First-principles data

compound & space group & system & functional & mean atomic volume [Å3/atom] & measured \\
\hline
tetragonal RuRh$_3$Al$_4$ & #123 & - & DFT (PBEsol) & 13 & - \\
tetragonal MnPd$_5$As & #123 & parallel spin alignment & DFT-LDA & 15 & - \\
tetragonal Hf$_6$ZrTiN$_2$ & #123 & - & DFT (PBEsol) & 17 & - \\
rock-salt ZnTe & Fm-3m & - & hybrid DFT (HSE06) & 24 & ZnTe (F-43m): volume 28.08 Å³/atom (diffraction) \\
triclinic In$_2$AlGaP$_2$As$_2$ & #1 & - & PET-OMat-S (machine-learned potential) & 25 & - \\
tetragonal Rh$_2$AgCu$_3$ & #123 & - & r2SCAN+rVV10 & 13 & - \\
cubic CsSbN$_2$ & #227 & - & PET-OMat-S (machine-learned potential) & 23 & - \\
tetragonal InZrN$_2$ & #123 & - & rMS-RPBEl & 13 & - \\